Simulation summary

According to r2SCAN+rVV10, TiFePd6 (P4/mmm) has a theoretical bandgap of 0.00 eV.

At the r2SCANh level, CaGeN2 (I-42d) shows a theoretical bandgap of 4.09 eV.

At the HSE06 level, MnCN2 (R-3m) shows a theoretical bandgap of 3.33 eV. In the lab, it shows a band gap of 3.4 eV (powder, 295 K, N K-edge X-ray emission and absorption).

According to r2SCAN, Sr6PdAu2 (Pnnm) has a theoretical bandgap of 0.00 eV.

At the DD-r2SCANH with spin-orbit coupling level, Sr2Mg3H10 (C2/m) shows a theoretical bandgap of 4.95 eV.

According to HSEsol, CsErTe<sub>2</sub> (P6<sub>3</sub>/mmc) (remark: 4f levels left out) has a theoretical bandgap of 1.86 eV.

According to HSE06, Ba<sub>2</sub>SnTe<sub>3</sub> (C2/m) has a theoretical bandgap of 2.21 eV.

According to DD-r2SCANH with spin-orbit coupling, ZnGa2GeN4 (I-42m) has a theoretical bandgap of 3.38 eV. Experimentally, ZnGa2GeN4 (alloy, P63mc) has a band gap of 3.02 eV.

At the HSE06+D3 level, In2SnTe (I-42d) shows a theoretical bandgap of 0.54 eV.

At the HSE06 level, Mg2SnGeAs4 (I-4) shows a theoretical bandgap of 1.44 eV.

At the HSE06 level, HgK<sub>2</sub>Se<sub>4</sub>Sn (I-42m) shows a theoretical bandgap of 2.43 eV. Experimentally, HgK2Se4Sn (tetragonal) has a band gap of 2.01 eV.

At the HSE06 level, Cd<sub>2</sub>Ge<sub>3</sub>O<sub>8</sub> (P4<sub>3</sub>32) shows a theoretical bandgap of 3.63 eV.

According to HSE06, cadmium(II) telluride (P6<sub>3</sub>mc) has a theoretical bandgap of 1.51 eV. In experiments on CdTe (cubic, F-43m), the band gap is 1.45 eV.

At the HSE06 level, LaGeBO5 (P31) shows a theoretical bandgap of 6.09 eV.

According to DD-r2SCANH with spin-orbit coupling, Sr2NbN3 (C2/c) has a theoretical bandgap of 3.80 eV.

At the HSE06+D3 level, Ge<sub>5</sub>Te<sub>6</sub> (Pm) shows a theoretical bandgap of 0.00 eV.

According to r2SCAN, CdSb<sub>2</sub>Sn (I-42d) has a theoretical bandgap of 0.00 eV.

At the r2SCANh level, CaGeSr (Pnma) shows a theoretical bandgap of 1.09 eV.

According to HSE06, CoO<sub>5</sub>RuSr (P2<sub>1</sub>/c) has a theoretical bandgap of 1.80 eV.

At the DD-r2SCANH with spin-orbit coupling level, defect chalcopyrite mercury gallium sulfide (I-4) shows a theoretical bandgap of 3.02 eV. Experiment gives it a band gap of 2.84 eV (300 K, same data interpreted as direct gap, unpolarized, optical measurements).

At the r2SCAN level, K<sub>2</sub>O<sub>2</sub>Pd (Immm) shows a theoretical bandgap of 1.80 eV.

According to DD-r2SCANH with spin-orbit coupling, β-tellurium(VI) oxide has a theoretical bandgap of 3.74 eV. As measured, it has a band gap of 3.25 eV (VF3-type rhombohedral (phase I, beta-TeO3), powder).

According to r2SCAN, Rh<sub>2</sub>SnTi (I4/mmm) has a theoretical bandgap of 0.00 eV.

At the HSE06 level, BaSSe<sub>2</sub> (P2<sub>1</sub>) shows a theoretical bandgap of 2.09 eV.

At the HSE06 level, BMoNdO<sub>6</sub> (P2<sub>1</sub>/c) (remark: 4f levels left out) shows a theoretical bandgap of 4.99 eV.

According to r2SCAN+rVV10, K2PtCl6-type rubidium hexachlorohafnate has a theoretical bandgap of 4.47 eV.

According to evGW0, MgBeSe2 (I-42d) has a theoretical bandgap of 4.69 eV.

At the r2SCAN level, Fe<sub>2</sub>Pd (Fd-3m) shows a theoretical bandgap of 0.00 eV.

According to HSE06, calcite-type iron(III) borate has a theoretical bandgap of 3.72 eV.

At the HSE06 level, α-dirhodium trioxide shows a theoretical bandgap of 2.55 eV. Experiment gives it an optical gap of 1.22 eV (Rh2O3-I, corundum, indirect, weak transition near 830 nm, reflectance).

At the DD-RSH-CAM with spin-orbit coupling level, CdCu<sub>2</sub>Se<sub>4</sub>Si (I-42m) shows a theoretical bandgap of 1.94 eV.

At the an optimally tuned hybrid with spin-orbit coupling level, Hf3ZrO8 (P1) shows a theoretical bandgap of 6.37 eV.